- trigonal W3NbS4Se4 in No. 156, neutral Se vacancy (site 3 of 4), 36-atom host supercell: PBE+D3(BJ) average outward displacement of the defect's nearest neighbors -0.046 Å, maximum atomic displacement in the host lattice 0.050 Å
- tetragonal ordered Hf0.5Zr0.5N in No. 123, neutral N vacancy (next to 4 Hf and 2 Zr), 32-atom supercell, referenced to the pure elements: PET-OMat-S (machine-learned potential) ΔEf 3.39 eV
- MnBi2P2I2 in R-3m, sheet, 1 layer: DFT-LDA work function 4.98 eV
- Ta2NbN3 in P3: DFT (PBEsol) average DOS within approximately ±0.4 eV of the Fermi level 0.115 states/eV per atom
- orthorhombic indium monoiodide in No. 63: DFT-LDA volume per atom 32.9 Å³/atom; vs experimental value: volume 37.20 Å³/atom (diffraction)
- tetragonal AlScBi2O6 in No. 87: SevenNet-0 (machine-learned potential) max. Γ phonon freq. (computed cell) 704.3 1/cm
- TaTiO4 in Cmmm, (010) surface, 3.4 Å film: MACE-MPA-0 (machine-learned potential) surface energy γ 0.91 J/m2
- Mg4SiGe in P4/mmm, neutral Ge-on-Si antisite, 24-atom cell: DFT (PBE) average outward displacement of the defect's nearest neighbors 0.009 Å, maximum atomic displacement in the host lattice 0.009 Å
- tetragonal Al2Ru (100) surface in No. 139, t_film = 6.2 Å: RPBE work function 3.88 eV
- hafnium(IV) telluride, two-dimensional structure: DFT (PBE) lattice parameter a 3.970 Å, ⟨dNN⟩ 2.897 Å, vertical height h between the lowest and highest atoms 3.544 Å, average distance from Te to its 3 nearest neighbors 2.897 Å
- hexagonal HgKAs in No. 194, Al incorporated on the Hg sublattice, 1-in-8 replacement: r2SCAN meta-GGA ΔE_sub 0.16 eV
- monoclinic Al8TaNbTi2 in No. 8: DFT (PBE) (remark: doubtful: it includes the strain energy of another functional's geometry) enthalpy of mixing ΔH_mix from the Cm end members Ti3TaAl8 and Nb3TaAl8 -1.731 meV/atom